Calculated properties

cesium sodium scandium chloride double perovskite, ε_biax = -2% in the (001) plane by PBEsol (remark: doubtful: the result may have an error that comes from the set-up or the analysis) -> effective mass of electrons 2.32 m₀
lead metastannate in R-3c, under 6 GPa by PET-OMAD-S (machine-learned potential) -> enthalpy difference with respect to the Fd-3m structure -143.9 meV per atom
W8Ta2Al in C2/m by r2SCAN -> mean atomic volume 16 Å^3/atom
Ga2Ni3IrCo2 in P-4m2 by SevenNet-l3i5 (machine-learned potential) -> E_f -0.2 eV atom⁻¹
SnAuSb in F-43m by r2SCAN -> νH 0.453, longitudinal sound velocity vl (polycrystalline) 3.008 km/s, polycrystalline transverse sound velocity 0.878 km/s, elastic Debye temperature θD 100.6 K
ZnK2Se2 in Ibam by PBEsol -> E_f -1.0 eV atom⁻¹
Ni3PtGe4 in Pm by r2SCAN -> E_f -0.3 eV atom⁻¹
W2TiO6 in P-6m2 by LAK -> computed Eg 0.0 eV
PdPt4Fe5 in Pmmm, under 12 GPa by PBEsol+SOC -> total magnetic moment per atom 1.6 μ_B/atom
Au4CdMg3Ba3 in Cm by PBEsol -> DOS within ~0.4 eV of EF 0.543 states/eV per atom
gallium(III) sulfide in Cm by LMBJ (remark: doubtful) -> hole effective mass (harmonic mean over directions) 1.390 m₀
Sn3Np in Pm-3m, ε_biax = +1.5% in the (001) plane by PET-OMat-S (machine-learned potential) -> mean atomic volume 25 Å^3/atom; vs experimental value: unstrained Sn3Np (Pm-3m): volume 24.77 Å³/atom (diffraction)